Simulation summary

* C4 F6 [R-3m, No. 166], biaxially strained by +3% in the (0001) plane, cell otherwise fixed: SevenNet-l3i5+D3(BJ) (machine-learned potential) lowest q = 0 optical phonon frequency ν_opt (minus sign if imaginary) -38.91 cm-1
* 2H-WTe2: r2SCAN computed band gap Eg 0.98 eV; vs lab value: WTe2 (1T' monolayer, Pmn21): band gap = 0.06 eV (monolayer, film, doped, ARPES)